With rev-vdW-DF2, we obtain for WMo$_3$Se$_8$ (Pmm2) (-2.4% biaxial strain in the (010) plane) a longest distance from Mo to its first shell of neighbours of 2.527 Å and a strain normal to the (010) plane of 1.130 %.

With r2SCAN, we obtain for Ba$_3$HfTi$_2$O$_9$ (Pmm2) a longest distance from O to its first shell of neighbours of 2.108 Å.

Calculations on Au$_3$Sn (P-6m2) (at 5 GPa) with AM05 yield a density of states within about 0.2 eV of the Fermi level of 0.311 states/eV per atom and a mean Fermi velocity of 11.40 10⁵ m/s.

With PBEsol, we obtain for TaNbSi2 (R-3m) (on the lattice of TaMoSi2) a density of states within about 0.2 eV of the Fermi level of 0.616 states/eV per atom and a mean Fermi velocity of 5.194 10⁵ m/s.

With GW (G0W0@PBE), we obtain for RuSi (F-43m) a calculated smallest direct gap of 0.657 eV. Measurements on RuSi (P213) find a band gap of 0.26 eV (electrical transport).

With PBE, we obtain for Cd3Al2SiO8 (Cm) a volume of 11.7 Å³/atom.

With GFN1-xTB (tight binding), we obtain for GeSi$_4$C$_5$ (I-4m2) (+2.4% uniaxial strain along [110]) a volume of 11.6 Å³/atom.

Calculations on ScBi$_4$Mn$_3$O$_{12}$ (C2) with r2SCAN yield a net magnetic moment of 0.60 μB/atom.